When tetragonal N₄Na₂TiW in #82 is calculated with MACE-MPA-0 (machine-learned potential), the volume is 15.0 Å^3/atom.
When Ge4Si3C in Pm is calculated with DFT-LDA, the volume is 18.4 Å^3/atom.
When rhombohedral F₆WZn in #148 is calculated with r²SCAN+rVV10, the volume is 12.4 Å^3/atom.
We ran PET-MAD-S 1.6 (machine-learned potential) on MgCdZn3S5 in R3m and found that its volume is 21.3 Å^3/atom.
When tetragonal Br₆K₂Te in #87 is calculated with HSE06 hybrid DFT, the volume is 35.7 Å^3/atom. When Br6K2Te (Fm-3m) is measured, the volume is 34.47 Å³/atom (diffraction).
When CaO2 in Immm (at 10 GPa) is calculated with r2SCAN meta-GGA, the volume is 11.8 Å^3/atom.
When hexagonal CK₂O₃ in #193 is calculated with PET-MAD-S 1.6 (machine-learned potential), the volume is 14.9 Å^3/atom. Experimentally, CK2O3 (P21/c) has a volume of 15.66 Å³/atom (diffraction).
We ran PET-OMat-S (machine-learned potential) on monoclinic AgAl₄Mg in #12 (+2.4% biaxial strain in the (001) plane) and found that its volume is 18.0 Å^3/atom.
We ran PET-MAD-S 1.6+D3(BJ) (machine-learned potential) on trigonal S₇SeSn₃Zr in #156 and found that its volume is 23.2 Å^3/atom.
We ran DFT (PBEsol) on Mo2Pt3Ag3 in Amm2 and found that its volume is 15.6 Å^3/atom.
We ran PET-OMat-S (machine-learned potential) on tetragonal As₂Ga₃LiTe₂ in #115 and found that its volume is 26.9 Å^3/atom.
When tetragonal S₃W in #129 is calculated with HSEsol, the volume is 29.5 Å^3/atom.
When rhombohedral Ga₂ScZn in #166 is calculated with DFT (PBEsol), the volume is 17.3 Å^3/atom.
When hexagonal LaPt in #194 is calculated with MACE-MPA-0 (machine-learned potential), the volume is 27.2 Å^3/atom.
We ran DFT (PBEsol) on rhombohedral Hf₂NZn in #166 (+2.4% biaxial strain in the (0001) plane) and found that its volume is 15.6 Å^3/atom.
We ran MS-B86bl on tetragonal BC₃Zr₃ in #123 and found that its volume is 12.4 Å^3/atom.
When rhombohedral N₂S₆V in #146 (+1.5% biaxial strain in the (0001) plane) is calculated with rVV10, the volume is 18.4 Å^3/atom.
When GeO₃Zn ilmenite is calculated with PET-MAD-S 1.6 (machine-learned potential), the volume is 9.9 Å^3/atom.
We ran PET-OMat-S (machine-learned potential) on trigonal InPd₉Sn₂ in #164 and found that its volume is 16.5 Å^3/atom.
We ran DFT (PBEsol) on AlGa3O6 in Pc and found that its volume is 9.2 Å^3/atom.
When orthorhombic FSY in #62 is calculated with DFT-LDA, the volume is 19.4 Å^3/atom. Experimentally, FSY (P63/mmc) has a volume of 19.88 Å³/atom (diffraction).
When orthorhombic ClCs₅I₄ in #71 is calculated with r2SCAN meta-GGA, the volume is 55.7 Å^3/atom.
When orthorhombic GeO₄Zr in #65 (-2.25% biaxial strain in the (010) plane) is calculated with rigid-ion Morse (force field), the volume is 10.6 Å^3/atom. As measured, unstrained GeO4Zr (I41/a) has a volume of 10.41 Å³/atom (diffraction).
When cubic Cr₇Ge in #200 (+0.5% biaxial strain in the (001) plane) is calculated with HISS, the volume is 11.4 Å^3/atom.
When cubic IrMnNbRu in #216 (+1% biaxial strain in the (111) plane) is calculated with HSE12s, the volume is 15.2 Å^3/atom.
When NbRhIr2 in P4/mmm is calculated with rSCAN, the volume is 14.7 Å^3/atom.
We ran r2SCAN meta-GGA on TaMoVCrC2 in P4mm (-2% uniaxial strain along [110]) and found that its volume is 11.3 Å^3/atom.
We ran optB88-vdW on orthorhombic S₂Si in #72 (-1.5% uniaxial strain along [010]) and found that its volume is 24.3 Å^3/atom. Experimentally, unstrained S2Si (Ibam) has a volume of 24.96 Å³/atom (diffraction).
When monoclinic AgKS₄Zn₃ in #8 is calculated with HSE06 hybrid DFT, the volume is 22.0 Å^3/atom.
We ran optB86b-vdW on BaPdCdGa in R3m (-1% uniaxial strain along [0001]) and found that its volume is 25.9 Å^3/atom.
When tetragonal InNSc₂Y in #123 (+1.5% uniaxial strain along [110]) is calculated with DFT-LDA, the volume is 18.3 Å^3/atom.
When tetragonal HgSe₂Zn in #115 (at 6 GPa) is calculated with DFT (PBEsol), the volume is 23.4 Å^3/atom.